According to r²SCAN, MgO₈SiZn₅ (Immm) has an onset energy of strong light absorption (abs. coeff. 10/μm) of 4.472 eV, a 589 nm reflectivity of 10.57 %, an index of refraction at 589 nm of 1.964, a k at 589 nm of 0.000, an index of refraction at 193 nm of 2.203 and a k at 193 nm of 0.660.

According to HSE06, AsCdGe₂HgP₃ (P1) has an onset energy of strong light absorption (abs. coeff. 10/μm) of 2.088 eV, a 589 nm reflectivity of 40.05 %, an index of refraction at 589 nm of 4.389, a k at 589 nm of 0.495, an index of refraction at 193 nm of 1.746 and a k at 193 nm of 2.541.

At the MS2 level, Cs₃FS (Pm3̄m) shows an onset energy of strong light absorption (abs. coeff. 10/μm) of 3.218 eV, a 589 nm reflectivity of 11.70 %, an index of refraction at 589 nm of 2.040, a k at 589 nm of 0.000, an index of refraction at 193 nm of 1.481 and a k at 193 nm of 0.453.

At the GGA-PBEsol level, Ge2TeS3 (C2) (-0.5% uniaxial strain along [010]) shows an onset energy of strong light absorption (abs. coeff. 10/μm) of 2.021 eV, a 589 nm reflectivity of 34.23 %, an index of refraction at 589 nm of 3.706, a k at 589 nm of 0.626, an index of refraction at 193 nm of 1.946 and a k at 193 nm of 1.915.

At the r2SCANh level, S₂Se₃TeW₃ (Cm) shows an onset energy of strong light absorption (abs. coeff. 10/μm) of 2.391 eV, a 589 nm reflectivity of 35.65 %, an index of refraction at 589 nm of 3.964, a k at 589 nm of 0.019, an index of refraction at 193 nm of 2.312 and a k at 193 nm of 2.476.

According to r²SCAN, OP₂Yb₄ (I4/mmm) has an onset energy of strong light absorption (abs. coeff. 10/μm) of 2.510 eV, a 589 nm reflectivity of 25.53 %, an index of refraction at 589 nm of 3.017, a k at 589 nm of 0.265, an index of refraction at 193 nm of 1.696 and a k at 193 nm of 1.638.

At the GGA-PBEsol level, Al₅As₄InP₂ (P3m1) shows an onset energy of strong light absorption (abs. coeff. 10/μm) of 2.649 eV, a 589 nm reflectivity of 33.60 %, an index of refraction at 589 nm of 3.753, a k at 589 nm of 0.126, an index of refraction at 193 nm of 1.123 and a k at 193 nm of 2.581.

At the HSE06 level, CuGa2PSe2 (I-4m2) (on the lattice of CuGa2AsSe2) shows an onset energy of strong light absorption (abs. coeff. 10/μm) of 2.267 eV, a 589 nm reflectivity of 28.45 %, an index of refraction at 589 nm of 3.251, a k at 589 nm of 0.320, an index of refraction at 193 nm of 2.396 and a k at 193 nm of 2.260.

According to mBJ, γ-Ge₃N₄ (Fd3̄m) (-2.4% (110) biaxial strain, out-of-plane dimension fixed) has an onset energy of strong light absorption (abs. coeff. 10/μm) of 5.678 eV, a 589 nm reflectivity of 15.18 %, an index of refraction at 589 nm of 2.276, a k at 589 nm of 0.000, an index of refraction at 193 nm of 2.942 and a k at 193 nm of 0.393. When unstrained Ge3N4 (Fd-3m) is measured, the refractive index is 2.4 (Brillouin scattering combined with laser ultrasonics).

According to r²SCAN, NiAs-type BaO (P63/mmc) (-2.4% biaxial strain in the (11-20) plane) has an onset energy of strong light absorption (abs. coeff. 10/μm) of 4.116 eV, a 589 nm reflectivity of 13.55 %, an index of refraction at 589 nm of 2.165, a k at 589 nm of 0.000, an index of refraction at 193 nm of 2.292 and a k at 193 nm of 0.937. Experiment gives unstrained BaO (Fm-3m) a refractive index of 1.98 (at 589.3 nm, 293 K).

At the HSE06 level, 4H-ZnS (P63mc) (+1% biaxial strain in the (11-20) plane, other dimensions held) shows an onset energy of strong light absorption (abs. coeff. 10/μm) of 4.653 eV, a 589 nm reflectivity of 15.48 %, an index of refraction at 589 nm of 2.298, a k at 589 nm of 0.000, an index of refraction at 193 nm of 2.922 and a k at 193 nm of 1.206. Measurements on unstrained ZnS (F-43m) find a refractive index of 2.37 (at 589 nm).

At the HSE06 level, CoPS (Pmn21) shows an onset energy of strong light absorption (abs. coeff. 10/μm) of 2.368 eV, a 589 nm reflectivity of 36.37 %, an index of refraction at 589 nm of 4.025, a k at 589 nm of 0.231, an index of refraction at 193 nm of 2.420 and a k at 193 nm of 1.906.

According to r²SCAN, Ag₂HgS₂Se₂Sn (Fmm2) has an onset energy of strong light absorption (abs. coeff. 10/μm) of 1.559 eV, a 589 nm reflectivity of 25.21 %, an index of refraction at 589 nm of 2.781, an index of refraction at 193 nm of 2.104 and a k at 193 nm of 1.671.

At the r2SCAN+D3(BJ) level, AlClS (R3m) (+1.6% [112̄0] uniaxial strain) shows an onset energy of strong light absorption (abs. coeff. 10/μm) of 5.546 eV, a 589 nm reflectivity of 11.50 %, an index of refraction at 589 nm of 2.026, a k at 589 nm of 0.000, an index of refraction at 193 nm of 3.181 and a k at 193 nm of 1.142.

According to r2SCAN+rVV10, SnNb2O6 (C2/c) has an onset energy of strong light absorption (abs. coeff. 10/μm) of 2.487 eV, a 589 nm reflectivity of 25.08 %, an index of refraction at 589 nm of 2.994, a k at 589 nm of 0.183, an index of refraction at 193 nm of 1.965 and a k at 193 nm of 1.624.

At the HSE06 level, Ca₂Se₂Te (I4/mmm) shows an onset energy of strong light absorption (abs. coeff. 10/μm) of 2.419 eV, a 589 nm reflectivity of 27.14 %, an index of refraction at 589 nm of 3.168, a k at 589 nm of 0.143, an index of refraction at 193 nm of 1.935 and a k at 193 nm of 1.581.

According to GGA-PBEsol, NiGa2O4 (Imma) has an onset energy of strong light absorption (abs. coeff. 10/μm) of 3.437 eV, a 589 nm reflectivity of 15.26 %, an index of refraction at 589 nm of 2.252, a k at 589 nm of 0.232, an index of refraction at 193 nm of 2.047 and a k at 193 nm of 0.782.

At the evGW@r2SCAN level, AlCuHg₂Te₄ (Pmn2₁) (-3% [100] uniaxial strain) shows an onset energy of strong light absorption (abs. coeff. 10/μm) of 1.934 eV, a 589 nm reflectivity of 37.29 %, an index of refraction at 589 nm of 3.930, a k at 589 nm of 0.874, an index of refraction at 193 nm of 1.556 and a k at 193 nm of 2.085.

According to r²SCAN, NaCuIn2Se4 (Aem2) has an onset energy of strong light absorption (abs. coeff. 10/μm) of 1.758 eV, a 589 nm reflectivity of 29.98 %, an index of refraction at 589 nm of 2.961, a k at 589 nm of 1.107, an index of refraction at 193 nm of 2.027 and a k at 193 nm of 1.635.

At the OFR2 level, InSSbSe₂ (P3m1) (+1% [112̄0] uniaxial strain) shows an onset energy of strong light absorption (abs. coeff. 10/μm) of 1.626 eV, a 589 nm reflectivity of 45.74 %, an index of refraction at 589 nm of 3.972, a k at 589 nm of 2.136, an index of refraction at 193 nm of 1.297 and a k at 193 nm of 1.599.

According to mBJ, Sr8SnPbO12 (R-3) (+2% uniaxial strain along [11-20]) has an onset energy of strong light absorption (abs. coeff. 10/μm) of 3.974 eV, a 589 nm reflectivity of 9.254 %, an index of refraction at 589 nm of 1.874, a k at 589 nm of 0.000, an index of refraction at 193 nm of 1.980 and a k at 193 nm of 0.782.

At the r2SCAN+rVV10 level, HfRuFeGe (F-43m) shows an onset energy of strong light absorption (abs. coeff. 10/μm) of 1.188 eV, a 589 nm reflectivity of 53.52 %, an index of refraction at 589 nm of 5.393, a k at 589 nm of 2.353, an index of refraction at 193 nm of 1.811 and a k at 193 nm of 2.946.

According to DD-RSH-CAM, Bi₂InLaO₆ (R3) has an onset energy of strong light absorption (abs. coeff. 10/μm) of 4.923 eV, a 589 nm reflectivity of 14.31 %, an index of refraction at 589 nm of 2.217, a k at 589 nm of 0.000, an index of refraction at 193 nm of 2.594 and a k at 193 nm of 1.253.

At the GGA-PBEsol level, Ag3PO4 (P-43n) (+1.6% uniaxial strain along [001]) shows an onset energy of strong light absorption (abs. coeff. 10/μm) of 3.575 eV, a 589 nm reflectivity of 15.45 %, an index of refraction at 589 nm of 2.276, a k at 589 nm of 0.187, an index of refraction at 193 nm of 1.810 and a k at 193 nm of 0.974. As measured, unstrained Ag3PO4 (P-43n) has a refractive index of 1.975 (powder, at 589 nm, grain immersion in index oils).

At the GGA-PBEsol level, chalcopyrite AgAlSe₂ (I4̄2d) (-1.6% [110] uniaxial strain) shows an onset energy of strong light absorption (abs. coeff. 10/μm) of 2.655 eV, a 589 nm reflectivity of 26.26 %, an index of refraction at 589 nm of 3.085, a k at 589 nm of 0.218, an index of refraction at 193 nm of 2.046 and a k at 193 nm of 2.089. As measured, unstrained AgAlSe2 (chalcopyrite, I-42d) has a refractive index of 2.47.

At the r²SCAN level, SnSi5N8 (Pm) shows an onset energy of strong light absorption (abs. coeff. 10/μm) of 4.861 eV, a 589 nm reflectivity of 12.64 %, an index of refraction at 589 nm of 2.103, a k at 589 nm of 0.000, an index of refraction at 193 nm of 2.517 and a k at 193 nm of 0.427.

At the HSE06 level, BeCu₂GeS₄ (Ama2) shows an onset energy of strong light absorption (abs. coeff. 10/μm) of 3.327 eV, a 589 nm reflectivity of 21.65 %, a k at 589 nm of 0.040, an index of refraction at 193 nm of 2.838 and a k at 193 nm of 1.639.

According to r²SCAN, Al₂As₅In₃ (R3m) has an onset energy of strong light absorption (abs. coeff. 10/μm) of 2.273 eV, a 589 nm reflectivity of 33.86 %, an index of refraction at 589 nm of 3.753, a k at 589 nm of 0.326, an index of refraction at 193 nm of 1.283 and a k at 193 nm of 2.583.

According to r²SCAN, Ag₄C₄N₄STe₃ (Pm) (+3% equibiaxial strain in (001)) has an onset energy of strong light absorption (abs. coeff. 10/μm) of 3.009 eV, a 589 nm reflectivity of 16.14 %, an index of refraction at 589 nm of 2.343, an index of refraction at 193 nm of 1.722 and a k at 193 nm of 0.961.

At the r2SCAN0 level, B20 GeRu (remark: doubtful) shows an onset energy of strong light absorption (abs. coeff. 10/μm) of 1.378 eV, a 589 nm reflectivity of 46.50 %, an index of refraction at 589 nm of 4.841, a k at 589 nm of 1.441, an index of refraction at 193 nm of 2.715 and a k at 193 nm of 2.203.

According to HSE06, HgMg₅S₄Se₂ (P3m1) (-3% equibiaxial strain in (112̄0)) has an onset energy of strong light absorption (abs. coeff. 10/μm) of 4.327 eV, a 589 nm reflectivity of 14.72 %, an index of refraction at 589 nm of 2.245, a k at 589 nm of 0.004, an index of refraction at 193 nm of 2.826 and a k at 193 nm of 0.874.

At the TASK level, cinnabar-type HgSe (P3₂21) (shear strain of +3.6% between the [112̄0] and [11̄00] directions) shows an onset energy of strong light absorption (abs. coeff. 10/μm) of 2.659 eV, a 589 nm reflectivity of 28.98 %, an index of refraction at 589 nm of 3.329, a k at 589 nm of 0.098, an index of refraction at 193 nm of 1.082 and a k at 193 nm of 1.399. Experimentally, unstrained HgSe (F-43m) has a refractive index of 3.46 (at 589 nm).